At the PET-OMat-S (machine-learned potential) level, O3PbZr (space group No. 38) (+1.5% uniaxial strain along [010]) (remark: without LO-TO splitting) shows a highest phonon wavenumber at q = 0 (without LO–TO splitting) of 519 1/cm.
According to Stillinger-Weber (force field), wurtzite CdS (space group No. 186) (+1% biaxial strain in the (0001) plane) (remark: without LO-TO splitting) has a highest phonon wavenumber at q = 0 (without LO–TO splitting) of 378 1/cm. When CdS (F-43m) is measured, the highest zone-centre phonon is 246 cm⁻¹ (film, 4.1 nm, 100 K, in situ resonant Raman).
According to LDA, ordered W0.5Mo0.5Si2 (space group No. 65) (+3% biaxial strain in the (100) plane, other dimensions held) (remark: without LO-TO splitting) has a highest phonon wavenumber at q = 0 (without LO–TO splitting) of 399 1/cm.
At the EAM (force field) level, AlCo8Ta3 (space group No. 12) (remark: without LO-TO splitting) shows a highest phonon wavenumber at q = 0 (without LO–TO splitting) of 371 1/cm.